Experimentally, PtSi (Pnma) has a work function of 4.97 eV. According to LDA, MnP-type PtSi (010) (9.0 Å slab) has a work function of 5.21 eV. In the lab, SrAl4 (body-centred tetragonal, I4/mmm) shows a work function of 3.05 eV (film, (001) face, UPS secondary electron cutoff). At the PBEsol level, tetragonal SrAl4 (100) (space group I4/mmm, tetragonal) (11.0 Å slab) shows a work function of 3.73 eV. According to r²SCAN+rVV10, the (111) surface of YSn3 (space group Pm-3m) (13.3 Å film) has a work function of 3.88 eV. In the lab, IrSi (Pnma) shows a work function of 5.08 eV (photoemission in UHV). According to revPBE, MnP-type IrSi (001) (space group Pnma, orthorhombic) (9.5 Å slab) has a work function of 4.66 eV. At the PBEsol level, hexagonal MoAl5 (10-10) (space group P6_322, hexagonal) (4.2 Å slab) shows a work function of 4.46 eV. At the PBE level, a (010) surface slab of VNi2 (thickness ~7 Å, Mo replacing the outermost V atoms) shows a work function of 4.56 eV. At the optB86b-vdW level, a (001) surface slab of CuZr2 (around 11 Å in thickness) shows a work function of 4.16 eV. According to r2SCAN, NiAs-type SnCu (10-10) (14.1 Å slab) has a work function of 4.48 eV. When Fe2O3 (α, R-3c) is measured, the work function is 5.4 eV (single crystal, (0001) face, polished and annealed). At the WC level, rhombohedral Fe2O3 (0001) (space group R-3c, rhombohedral) (6.6 Å slab) shows a work function of 3.82 eV. At the PBEsol level, tetragonal NbNiAl2 (100) (space group I-4m2, tetragonal) (3.8 Å slab) shows a work function of 3.99 eV. Measurements on the (0001) surface of Zn (P63/mmc) find a work function of 4.26 eV ((0001) face, photoelectric). According to r2SCAN, hcp Zn (0001) (21.6 Å slab) has a work function of 4.23 eV. At the LDA level, B1 InN (001) (4.7 Å slab) shows a work function of 4.57 eV. At the PBEsol level, cubic RhSn (001) (space group P2_13, cubic) (5.1 Å slab) shows a work function of 4.47 eV. In experiments on Au (Fm-3m), the work function is 5.31 eV (photoelectric). At the PBEsol level, hcp Au (0001) (space group P6_3/mmc, hexagonal) (7.3 Å slab) (remark: doubtful: the k-mesh, or the interpolation on it, may be too coarse) shows a work function of 5.33 eV. At the LDA level, rhombohedral Li5Sn2 (0001) (space group R-3m, rhombohedral) (13.2 Å slab) shows a work function of 3.42 eV. At the PBE+D3(BJ) level, a 2D slab of monoclinic TiVSe2Te2 (space group Pm, monoclinic) (2-layer-thick film) (remark: doubtful) shows a work function of 4.64 eV. At the r2SCAN level, monoclinic Mo6C5 (110) (space group C2/m, monoclinic) (13.2 Å slab) shows a work function of 3.91 eV. Experimentally, the (001) surface of Mo (Im-3m) has a work function of 4.4 eV (single crystal, (001) face). According to PBE, Mo (001) (6.3 Å slab) has a work function of 3.88 eV. According to PBEsol, cubic Ru2P (111) (space group Fm-3m, cubic) (15.8 Å slab) has a work function of 4.75 eV. At the LDA level, a 2D slab of trigonal CrSbS3 (space group P3m1, trigonal) (2-layer-thick film) (remark: doubtful) shows a work function of 5.30 eV. According to PBEsol, trigonal Ge2SiC (11-20) (space group P3m1, trigonal) (5.3 Å slab) has a work function of 5.00 eV. At the r2SCAN level, a (110) surface slab of TiFe (thickness ~8 Å, Ru replacing the outermost Fe atoms) shows a work function of 4.76 eV. According to r2SCAN, orthorhombic ordered W0.5Mo0.5 (010) (space group Cmmm, orthorhombic) (13.5 Å slab) has a work function of 4.70 eV. At the optB88-vdW level, a sheet of Ta2PdSe6 shows a work function of 5.20 eV. At the r2SCAN level, trigonal NiCuSb2 (10-10) (space group P-3m1, trigonal) (7.0 Å slab) shows a work function of 4.82 eV. According to r2SCAN, a (111) surface slab of PtNi3 (thickness ~8 Å, Ge replacing the outermost Pt atoms) (remark: doubtful) has a work function of 5.07 eV. At the PBE level, a (001) surface slab of Ta (around 10 Å in thickness) shows a work function of 3.80 eV. According to PBEsol, the (110) surface of TiVSi4 (space group F222) (8.1 Å film) has a work function of 4.18 eV. According to LDA, a 2D slab of monoclinic NbWS4 (space group Pm, monoclinic) (layer number N = 1) has a work function of 6.14 eV. Measurements on WO3 (P21/c) find a work function of 6.8 eV (photoemission spectroscopy). At the PBEsol level, hexagonal WO3 (11-20) (space group P6/mmm, hexagonal) (4.9 Å slab) shows a work function of 5.86 eV. At the PBE level, orthorhombic Cs2ZrPAs (100) (space group Immm, orthorhombic) (5.2 Å slab) shows a work function of 2.80 eV. According to r2SCAN, a (111) surface slab of NiAs2 (thickness ~10 Å, Bi replacing the outermost As atoms) has a work function of 3.97 eV.